crystal & space group & case & theory & remark & result & experiment \\
\hline
NaMo$_3$Se$_3$ & P6$_3$/m & - & GFN1-xTB (tight binding) & - & volume 18.9 Å³ per atom & - \\
cubic perovskite KPbBr3 & Pm-3m & - & MACE-MPA-0 (machine-learned potential) & - & formation energy -1.35 eV per atom & - \\
Pb2SnNbO6 & P4/mmm & at 10 GPa & AM05 & - & calculated band gap 0.00 eV & - \\
In3Al2P5 & I-4m2 & +1% biaxial strain in the (001) plane & DFT (PBEsol) & - & calculated band gap 1.19 eV & In3Al2P5 (alloy, P63mc): band gap = 2.23 eV (nanostructure, 300 K, photoluminescence) \\
MgZn2O3 & Cm & +1.5% biaxial strain in the (001) plane & DFT-LDA & - & calculated band gap 1.57 eV & MgZn2O3 (alloy, P63mc): band gap = 3.99 eV (film, optical transmission) \\
WMo$_2$VS$_8$ & P3m1 & +3% biaxial strain in the (0001) plane, other dimensions held & PBE+D3(BJ) & - & magnetic moment 0.07 μB per atom & - \\
Nb$_3$VN$_4$ & Pm$\bar{3}$m & - & revPBE & - & magnetic moment 0.14 μB per atom & - \\
Cs$_2$BaSnI$_6$ & P4/m & +0.5% biaxial strain in the (001) plane & DFT (PBEsol) & - & energy relative to the unstrained cell 0.220 meV/atom; mean in-plane stress, positive in tension 0.149 GPa & - \\
Rb$_4$VS$_4$ & P$\bar{4}$3m & +2% biaxial strain in the (110) plane & DFT (PBE) & - & volume 34.3 Å³ per atom & - \\
Ba$_2$LiOsO$_6$ & Fm$\bar{3}$m & - & TPSS & - & magnetic moment 0.09 μB per atom & - \\
ordered Mg$_{0.5}$Cd$_{0.5}$Te & P3m1 & - & DFT-LDA & - & volume 32.5 Å³ per atom & - \\
HfZr3O8 & Amm2 & - & DFT (PBEsol) & doubtful & hole mass (harmonic mean over directions) 1.553 m_e & - \\
NbP & I4$_1$md & -2% biaxial strain in the (110) plane & PBE0 & - & calculated band gap 0.00 eV & unstrained NbP (non-centrosymmetric tetragonal, I41md): band gap = 0 eV (metallic, no gap) \\
HfSe$_2$ & P2$_1$/c & +2% biaxial strain in the (100) plane & DFT (PBE) & - & longest distance from Hf to its first shell of neighbours 2.878 Å; strain normal to the (100) plane -1.217 % & - \\
CoCu$_3$ & C2/m & - & PET-OMat-S (machine-learned potential) & - & bulk modulus 155 GPa & - \\
Mg$_4$TiN$_4$ & P$\bar{4}$3m & - & DFT (PBE) & - & volume 12.6 Å³ per atom & - \\
Ti$_3$VC$_2$N$_2$ & R3m & - & DFT (r2SCAN) & - & density 5.347 g/cm³; mean distance to the nearest neighbour 2.103 Å; lattice constant a 3.005 Å; lattice constant c 29.38 Å; mean distance from the Ti site to its 6 nearest neighbours 2.132 Å & - \\
Mg$_3$F$_2$Br$_4$ & I4/mmm & +1.2% biaxial strain in the (001) plane & DFT (PBEsol) & - & calculated smallest direct gap 3.244 eV & - \\
SnSi2GeO8 & C2 & - & DFT-LDA & - & formation energy -2.41 eV per atom & - \\
CaAgZn$_2$ & Fm$\bar{3}$m & - & MACE-MPA-0 (machine-learned potential) & - & bulk modulus 43 GPa & - \\
InAlP2 & R3m & +2% biaxial strain in the (0001) plane, other dimensions held & DFT (PBE) & - & hole mass (harmonic mean over directions) 0.275 m_e; energy relative to the unstrained cell 9.577 meV/atom; mean in-plane stress, positive in tension 3.118 GPa & - \\
HfZrNb$_2$O$_8$ & P$\bar{4}$m2 & -3% biaxial strain in the (001) plane & SevenNet-0 (machine-learned potential) & - & energy relative to the unstrained cell 26.41 meV/atom; mean in-plane stress, positive in tension -12.73 GPa & - \\
ThSi$_2$ & P6/mmm & - & DFT (r2SCAN) & - & density 7.815 g/cm³; mean distance to the nearest neighbour 2.638 Å; lattice constant a 4.114 Å; lattice constant c 4.177 Å; shortest distance from Th to another atom 3.163 Å & density = 7.78 g/cm³ (β, hexagonal, theoretical (X-ray) density), a = 4.136, c = 4.126 Å (AlB2 type, high-temperature phase) \\
CaHfO2S & P4/mmm & at 6 GPa & SevenNet-l3i5 (machine-learned potential) & - & volume 16.3 Å³ per atom & - \\
B27 TiSi & - & +3.6% shear strain between [100] and [010] & MACE-MPA-0 (machine-learned potential) & - & energy relative to the unstrained cell 8.124 meV/atom; shear stress 4.902 GPa & - \\
Li$_2$VNbO$_6$ & R$\bar{3}$ & on the lattice of Li2TaNbO6 & DFT (PBE) & - & mean distance to the nearest neighbour 1.966 Å; mean distance from the V site to its 6 nearest neighbours 1.912 Å & - \\
ordered PtSi$_{0.25}$Ge$_{0.75}$ & R3 & on the lattice of Co4SiGe3 & DFT (r2SCAN) & - & calculated band gap 0.00 eV & - \\
half-Heusler MgCuSb & - & - & DFT (PBE) & - & density of states within about 0.2 eV of the Fermi level 0.152 states/eV per atom; mean Fermi velocity 6.606 10⁵ m/s & - \\
ordered Sn$_{0.5}$Si$_{0.5}$O$_2$ & Cmmm & +1.8% shear strain between [100] and [001] & rigid-ion Morse (force field) & without LO-TO splitting & highest zone-center phonon 940 cm⁻¹ & - \\
LiAlPtSn & F$\bar{4}$3m & - & DFT-LDA & - & density of states within about 0.2 eV of the Fermi level 0.240 states/eV per atom; mean Fermi velocity 6.818 10⁵ m/s; shear modulus (Hill average) 20.57 GPa; Young's modulus (Hill average) 58.20 GPa; elastic constant C11 127.2 GPa; elastic constant C12 107.1 GPa & - \\
alpha-HgI$_2$ & P4$_2$/nmc & +1.2% biaxial strain in the (001) plane & PBE+D3(BJ) & - & energy relative to the unstrained cell 0.650 meV/atom; mean in-plane stress, positive in tension 0.216 GPa & - \\
orthorhombic GeS & Pnma & +2.4% biaxial strain in the (100) plane & DFT-LDA & - & hole mass (harmonic mean over directions) 0.402 m_e; energy relative to the unstrained cell 7.165 meV/atom; mean in-plane stress, positive in tension 2.586 GPa & unstrained GeS (orthorhombic layered, Pnma): hole mass = 2.44 m_e (along c, 77 K, ARPES) \\